Computed values

- Cs<sub>3</sub>Rb<sub>3</sub>CoO<sub>4</sub> [P6<sub>3</sub>mc]: PBE+U enthalpy of formation -1.2 eV/atom
- Zn2SSe [P3m1], +1.5% uniaxial strain along [11-20]: r2SCAN meta-GGA average volume per atom 21 Å³ per atom
- WS2 [P63/mmc], +3.6% biaxial strain in the (0001) plane, other dimensions held: optB88-vdW lowest zone-center optical phonon frequency (negative if imaginary) 24.77 cm^-1
- Hf3Co3Ge2Si [P-62m]: PET-OMat-S (machine-learned potential) single-crystal elastic constant C44 113.2 GPa
- alpha-gallium oxide, +4.5% shear strain between [0001] and [1-100]: HSE06@PBE theoretical band gap 4.4 eV; vs measured: unstrained Ga2O3 (α, corundum, R-3c): band gap 5.1 eV
- ordered Mg<sub>0.75</sub>Cd<sub>0.25</sub> [Pm-3m], +2.4% uniaxial strain along [001]: CHGNet 0.3.0 (machine-learned potential) elastic strain energy 0.580 meV/atom, tension-positive uniaxial stress 0.394 GPa
- bcc iron [Im-3m]: r2SCAN meta-GGA average volume per atom 12 Å³ per atom; vs measured: volume 11.84 Å³/atom (diffraction)
- Ti<sub>2</sub>TaHfSi<sub>4</sub> [Pmmm], +1% biaxial strain in the (001) plane: DFT (PBE) average volume per atom 16 Å³ per atom
- SrVF5 [C2/c]: PBE+U magnetic moment per atom 0.0 μB per atom
- aluminum thiophosphate [I222], +2.4% biaxial strain in the (001) plane, other dimensions held: HSE06 hybrid DFT theoretical band gap 3.6 eV
- YNb [Pm-3m]: DFT (PBE) theoretical density 6.434 g/cm^3, average nearest-neighbor distance ⟨d<sub>NN</sub>⟩ 3.124 angstrom, a-axis lattice constant 3.607 angstrom, shortest Nb nearest-neighbor distance 3.124 angstrom
- InGa3N4 [P3m1]: GFN1-xTB (tight binding) average volume per atom 14 Å³ per atom
- BaY<sub>2</sub>MnO<sub>5</sub> [I4/mcm]: r2SCAN meta-GGA theoretical gap between occupied and unoccupied bands at the sampled k-points (may overestimate the band gap, reported as 0 below 0.1 eV) 2.60 eV
- rhombohedral perovskite lanthanum aluminate: GW (G₀W₀@PBEsol) theoretical E<sub>g</sub> (direct) 6.027 eV; vs measured: band gap 5.6 eV (perovskite)
- TiTa [Pm-3m]: SCAN near-Fermi-level density of states (DOS, window half-width ≈ 0.2 eV) 1.895 states/eV per atom, average electron speed at the Fermi level 3.948 10⁵ m/s
- NaCl-type thorium mononitride: LDA (VWN) near-Fermi-level density of states (DOS, window half-width ≈ 0.2 eV) 0.490 states/eV per atom, average electron speed at the Fermi level 7.074 10⁵ m/s
- β1-trinickel silicide: r2SCAN meta-GGA average volume per atom 10 Å³ per atom
- InGa3O6 [Cm]: DFT (PBEsol) average electron effective mass 0.21 m_e
- Ga<sub>2</sub>SeTe<sub>2</sub>, two-dimensional crystal: DFT-LDA near-Fermi-level density of states (DOS, window half-width ≈ 0.2 eV) 0.406 states/eV per atom
- silver(II) fluoride [P4<sub>2</sub>/mnm]: PET-MAD-S 1.6 (machine-learned potential) (remark: doubtful: it includes the strain energy of another functional's geometry) enthalpy of formation -1.3 eV/atom; vs measured: AgF2 (Pbca): formation enthalpy -360 kJ/mol (298 K)
- CuSnO<sub>2</sub> [P4mm]: rVV10 (remark: without LO-TO splitting) ω<sub>max</sub>(Γ) 509 cm^-1
- CrCoNi2B4 [Pm], +1.5% biaxial strain in the (001) plane: DFT (PBE) largest Cr–ligand distance in the first coordination shell 2.215 angstrom, out-of-plane strain normal to (001) -1.730 %
- Ag<sub>3</sub>Cu<sub>2</sub>NiSn<sub>2</sub> [Pm]: DFT (PBE) smallest first-neighbour distance of copper 2.699 angstrom, largest Cu–ligand distance in the first coordination shell 3.089 angstrom
- NbSnS<sub>2</sub>Se<sub>2</sub> [P2/m], -0.8% biaxial strain in the (100) plane: DFT-LDA average volume per atom 22 Å³ per atom